Computed values

Within PBEsol, Pd2LaBaP2 [P-3m1] (at 3 GPa) is found to have an average volume per atom of 21.3 Å^3/atom. Within HSE06, SrCuO2 [Cmcm] is found to have an average volume per atom of 14.3 Å^3/atom. Al2GaP2As [Imm2] was studied in PET-OMAD-S+D3(BJ) (machine-learned potential), where its average volume per atom equals 20.6 Å^3/atom. Within r²SCAN+D3(BJ)-ATM, pyrochlore Sc2Si2O7 ((111) in-plane biaxial strain of -1%) is found to have an average volume per atom of 8.9 Å^3/atom. As measured, unstrained Sc2Si2O7 (C2/m) has a volume of 11.47 Å³/atom (diffraction). In2AlGaSe4 [C2] was studied in rev-vdW-DF2, where its average volume per atom equals 26.5 Å^3/atom. Cd2SeTe [I-42d] was studied in HSE06, where its average volume per atom equals 32.0 Å^3/atom. antifluorite Mg2C ((001) in-plane biaxial strain of +3%) was studied in vdW-DF-cx, where its average volume per atom equals 14.7 Å^3/atom. wurtzite AlN ((11-20) in-plane biaxial strain of -0.75%) was studied in LDA, where its average volume per atom equals 10.2 Å^3/atom. As measured, unstrained AlN (P63mc) has a volume of 10.43 Å³/atom (diffraction).